DFT results

With B3LYP, we obtain for Cs3Sb2I9 [P-3m1] (on the r2SCAN+rVV10 structure) a calculated band gap of 2.3 eV. When it is measured, the band gap is 2.05 eV (layered perovskite).
With G₀W₀@HSE06, we obtain for corundum-type dirhodium trioxide (r²SCAN-relaxed geometry) a calculated band gap of 2.6 eV. Measurements on it find a band gap of 1.4 eV (I).
Calculations on TlSe-type thallium indium telluride with HSEsol yield a calculated band gap of 0.8 eV. In the lab, it shows a band gap of 0.86 eV (indirect).
Calculations on CsTe<sub>3</sub>TmZn [Cmcm] with HSE06 (remark: 4f levels left out) yield a calculated band gap of 2.2 eV.
Calculations on MoO<sub>7</sub>TeZn<sub>2</sub> [P2<sub>1</sub>] (r²SCAN-relaxed geometry) with G₀W₀@r²SCAN yield a calculated band gap of 5.8 eV.
Calculations on Cs<sub>2</sub>Hg<sub>3</sub>I<sub>8</sub> [Cm] with BLYP (remark: it relaxed far from the starting structure) yield a calculated band gap of 1.8 eV.
With HSE06 with spin-orbit coupling, we obtain for demicheleite-(I) (bismuth thioiodide) (after r2SCAN+rVV10 structural relaxation) a calculated band gap of 1.7 eV. In experiments on it, the band gap is 1.63 eV (band-edge photoluminescence peak at room temperature).
Calculations on HI<sub>3</sub>O<sub>9</sub>Sr [P2<sub>1</sub>/c] with PBE0 yield a calculated band gap of 5.5 eV.
With r²SCAN0, we obtain for Mo<sub>3</sub>O<sub>8</sub>Zn<sub>2</sub> [P6<sub>3</sub>mc] (structure optimized with r2SCAN+U) a calculated band gap of 3.9 eV. When it is measured, the band gap is 1.75 eV (polar hexagonal A2Mo3O8 (kamiokite type), single crystal, optical transmittance).
Calculations on wurtzite zinc monoxide [P6<sub>3</sub>mc] with rVV10 yield a calculated band gap of 0.6 eV. In experiments on it, the band gap is 3.4 eV.
With PBE0, we obtain for ilmenite-type cobalt titanium trioxide (structure optimized with r2SCAN+U) a calculated band gap of 4.5 eV. Measurements on it find a band gap of 2.28 eV.
Calculations on chalcopyrite silver thioaluminate (r²SCAN-relaxed geometry) with HISS yield a calculated band gap of 3.7 eV. When it is measured, the band gap is 3.13 eV (chalcopyrite).
Calculations on cubic nickel diselenide with HSE06 yield a calculated band gap of 1.7 eV.
Calculations on klockmannite CuSe [P63/mmc] (on the r2SCAN structure) with PBEsol-1/2 yield a calculated band gap of 0.0 eV.
With BEEF-vdW, we obtain for c-trihafnium tetranitride a calculated band gap of 1.1 eV. In the lab, it shows a band gap of 2.05 eV (soft X-ray absorption and emission spectroscopy).
With HSE06+D3, we obtain for α-germanium(II) selenide (remark: D3 may have made this false) a calculated band gap of 1.4 eV. In experiments on it, the band gap is 1.2 eV (optical).